Formula, Symmetry, Case, Functional, Remark, Result, experiment
Ga2InAu2, P6_3/mmc, "neutral vacancy on the Au sublattice (V(Au)), 30-atom cell", r²SCAN, -, average outward displacement of the defect's nearest neighbors -0.171 Å; greatest distance moved by any host atom 0.320 Å, -
ZnSiO3, R3m, -, PBEsol, -, cell volume per atom 9.5 A^3/atom, ZnSiO3 (C2/c): volume 11.05 Å³/atom (diffraction)
Mn3N2, -, "(101) film, about 11 Å thick, with Cd for the outermost Mn", HSE03, -, highest spin magnetic moment among all atomic sites 3.250 Bohr magnetons, -
ordered Hf0.25Zr0.75Se2, P1, -, WC, -, cell volume per atom 22.5 A^3/atom, -
InAg2BaSe4, I-42m, -, HSE12s, "doubtful: the average over energy may be far from the value at the Fermi level itself, and can even change the other way", density of states N(E) averaged over approximately EF ± 0.4 eV 0.251 states/eV per atom, -
Ca3Zn2Ga9, C2/m, "Zr substituting for Ca (12-fold site), 1 in 6", r²SCAN, -, a-axis length 13.17 Å; length of lattice vector b 9.776 Å; c 4.251 Å; average distance from the impurity site to the 12 nearest atoms 3.156 Å; ΔV/V (per-atom volumes) -2.881 %, -
Cd2Ag3LiGe2Se6Te2, P1, -, r²SCAN, -, cell volume per atom 27.3 A^3/atom, -
ordered BaIn1.5Ga0.5O4, R-3m, -, HSE06, -, calculated energy gap 2.91 eV, -
PtZrSe2Te2, P3m1, "neutral Zr on the Pt site (Zr(Pt)) (next to 3 Se and 3 Te), 36-atom cell, from the pure elements", rVV10, -, E_form -1.23 eV, -
CuWTi2, P4/mmm, "neutral W on the Ti site (W(Ti)), 32-atom cell, from the pure elements", PBEsol, -, E_form 0.49 eV, -
Ni2RhSc3 (110), P4/mmm, 6.6 Å film, r²SCAN, -, density of states N(E) averaged over approximately EF ± 0.2 eV 0.674 states/eV per atom, -
AuSb2F12, P-1, "neutral vacancy on the F sublattice (V(F)) (site 4 of 6), 30-atom cell, from the pure elements", HSE06+D3(BJ), doubtful: it includes the strain energy of another functional's geometry, E_form 2.18 eV, -